As measured, MgO2 (Pa-3) has an optical gap of 4.41 eV (nanostructure, UV-Vis absorption). According to PBE, rhombohedral magnesium peroxide (R3̄m) has a computed min. direct gap of 2.348 eV.
According to HSE06, orthorhombic BaPbZr₂O₆ (Pmm2) (-1.5% biaxial strain in the (100) plane) has a computed min. direct gap of 5.087 eV.